{"compound": "monoclinic CrCl3", "method": "vdW-DF2", "length of lattice vector a [angstrom]": 6.153, "b-axis length [angstrom]": 10.647, "c [angstrom]": 6.234, "lattice angle β [degrees]": 108.70, "measured": "a = 5.96, b = 10.319, c = 6.116 Å (monoclinic, powder, 293 K, neutron diffraction, on the paper's own axes)"}
{"compound": "Nd2Te3", "space_group": "No. 62", "method": "r2SCAN meta-GGA", "length of lattice vector a [angstrom]": 12.353, "b-axis length [angstrom]": 4.438, "c [angstrom]": 12.070, "measured": "a = 12.186, b = 4.387, c = 11.869 Å (153 K, diffraction, on the paper's own axes)"}
{"compound": "CePt2", "space_group": "No. 227", "method": "rVV10", "length of lattice vector a [angstrom]": 7.848, "measured": "a = 7.723 Å (C15 Cu2Mg type)"}
{"compound": "BaMn2As2", "space_group": "No. 139", "method": "revTPSS", "length of lattice vector a [angstrom]": 4.061, "c [angstrom]": 13.239, "measured": "a = 4.169, c = 13.473 Å (tetragonal ThCr2Si2-type, single crystal, 293 K, single-crystal x-ray diffraction)"}
{"compound": "kesterite Cu2ZnGeS4", "space_group": "No. 82", "method": "LAK", "length of lattice vector a [angstrom]": 5.402, "c [angstrom]": 10.670, "measured": "a = 5.342, c = 10.51 Å (X-ray diffraction)"}
{"compound": "GdRh2Si2", "space_group": "No. 139", "method": "RPBE", "length of lattice vector a [angstrom]": 4.098, "c [angstrom]": 10.124, "measured": "a = 4.042, c = 9.986 Å (ThCr2Si2-type tetragonal, powder X-ray diffraction)"}
{"compound": "wurtz-stannite Cu2MgSiS4", "method": "DFT-LDA", "length of lattice vector a [angstrom]": 7.446, "b-axis length [angstrom]": 6.280, "c [angstrom]": 6.074, "measured": "a = 7.563, b = 6.448, c = 6.179 Å (single crystal, single-crystal X-ray diffraction, on the paper's own axes)"}
{"compound": "NdScO3", "space_group": "Pnma", "method": "GGA-PBE", "length of lattice vector a [angstrom]": 5.829, "b-axis length [angstrom]": 8.077, "c [angstrom]": 5.604, "measured": "a = 5.776, b = 8.003, c = 5.576 Å (orthorhombic perovskite, Pnma setting, powder X-ray diffraction, on the paper's own axes)"}